Computed values

Mg$_{3}$WO$_{6}$ (R3) by HSE06, of the electrons alone, at long wavelengths => refractive index anisotropy (Δn) 0.021, refractive index (RI) 1.909
Tb$_{2}$Hf$_{2}$O$_{7}$ (Ama2) by HSE06, of the electrons alone, at long wavelengths => refractive index anisotropy (Δn) 0.036, refractive index (RI) 2.001
Zr$_{2}$Sb$_{2}$O$_{7}$ (C2/c) by r2SCAN, of the electrons alone, at long wavelengths => refractive index anisotropy (Δn) 0.128, refractive index (RI) 2.276
neodymium scandate (Pnma) by r2SCAN, of the electrons alone, at long wavelengths => refractive index anisotropy (Δn) 0.056, refractive index (RI) 2.128; vs observed: NdScO3 (Pnma): refractive index = 2.15 (film, ellipsometry at 400 nm)
Tl4WO5 (I4) by r2SCAN, of the electrons alone, at long wavelengths => refractive index anisotropy (Δn) 0.063, refractive index (RI) 2.642
lanthanum oxysulfate (C2/c) by HSE06, of the electrons alone, at long wavelengths => refractive index anisotropy (Δn) 0.067, refractive index (RI) 1.842
Ca$_{2}$ErTaO$_{6}$ (R3) by r2SCAN, of the electrons alone, at long wavelengths => refractive index anisotropy (Δn) 0.085, refractive index (RI) 1.936
Ba3MgO4 (R-3c) by r2SCAN, of the electrons alone, at long wavelengths => refractive index anisotropy (Δn) 0.058, refractive index (RI) 1.963
Ra$_{3}$(AsO$_{4}$)$_{2}$ (P$\bar{3}$m1) by r2SCAN, of the electrons alone, at long wavelengths => refractive index anisotropy (Δn) 0.052, refractive index (RI) 1.755
Ca$_{2}$DyTaO$_{6}$ (Pc) by r2SCAN, of the electrons alone, at long wavelengths => refractive index anisotropy (Δn) 0.053, refractive index (RI) 1.998
Pb$_{2}$ZnSi$_{2}$O$_{7}$ (P4$_{2}$/mnm) by r2SCAN, of the electrons alone, at long wavelengths => refractive index anisotropy (Δn) 0.040, refractive index (RI) 1.944